Computed values

compound; symmetry; theory; average volume per atom [Å^3/atom]; measured
Pb15CrTe16; Im-3m; HSEsol; 32.7; -
Cu2SiS3; Imm2; r2SCAN+rVV10; 17.2; -
MgTi3N4; Cmmm; r2SCAN; 9.5; -
La3BeScS7; P6_3; r2SCAN; 23.1; -
SrCaP2; P-62m; r2SCAN; 26.2; -
ZrRhZn; Cmcm; r2SCAN; 16.8; -
Cu2HgGeTe4; I-42m; HSE06+D3; 27.3; -
Li6AuIn; R-3m; r2SCAN+rVV10; 16.6; -
LiMg15; P-6m2; r2SCAN; 22.4; -
InZr3N2; P63/mmc; r2SCAN+rVV10; 15.5; -
CuAu6In2; P4_2/mnm; r2SCAN; 17.6; -
Eu2Ti2O7; Fd-3m; r2SCAN; 12.1; volume = 12.08 Å³/atom (293 K, diffraction)
La2Ti2SiO9; P2_1/c; r2SCAN; 13.1; La2Ti2SiO9 (C2/m): volume = 12.42 Å³/atom (diffraction)
Sr16Sc7GaW8O48; P-1; r2SCAN+U; 12.9; -
Tb4TeSe3; P6_3/mmc; r2SCAN+rVV10; 24.9; -
Cu3Au-type Pd3Pb; -; r2SCAN; 16.9; volume = 16.16 Å³/atom (diffraction)